Rb2K2Ag2AsP in P1, P1 order with 50% unlike pairs by HSE06 (remark: doubtful: it includes the strain energy of another functional's geometry) => energy relative to the Pm order 0.462 meV/atom
YGa in Cmcm by optB88-vdW => volume 23.9 Å³/atom [lab value: volume = 23.79 Å³/atom (diffraction)]
Ru2TaZr in #123, +2.4% uniaxial strain along [100], other dimensions held by r2SCAN+D3(BJ)-ATM => calculated band gap 0.00 eV
CoPt7 in #225, spins ferromagnetic by HSE06 (remark: doubtful) => magnetic moment 0.65 μB/atom
CoH4K2O10Se2 in #2, on the lattice of K2H4CoS2O10 by HSE06 => calculated band gap 3.91 eV
Ti4GeN2 in Cmcm by r²SCAN => volume 12.4 Å³/atom
RuZr5N5 in C2/m by PBEsol => density of states within about 0.4 eV of the Fermi level 0.544 states/eV per atom
Fe2GaInMn4 in #47 by PBEsol => density of states within about 0.2 eV of the Fermi level 0.960 states/eV per atom, spin polarisation near the Fermi level 0.95 %, shear modulus (Hill average) 57.87 GPa, Young's modulus (Hill average) 152.2 GPa, largest spin moment on one atom 2.500 μB, Poisson's ratio (Hill average) 0.316
GePPd2Sr in #107 by TPSS => density of states within about 0.2 eV of the Fermi level 0.449 states/eV per atom
Co6FeNiPt2 in #38 by EAM (force field) => bulk modulus 192 GPa
Ba2CaOP2Sr in #67 by PBEsol => electron effective mass 0.17 m_e
BiSbSe4 in #12 by RPA@r2SCAN (remark: doubtful: it includes the strain energy of another functional's geometry) => formation energy -0.14 eV/atom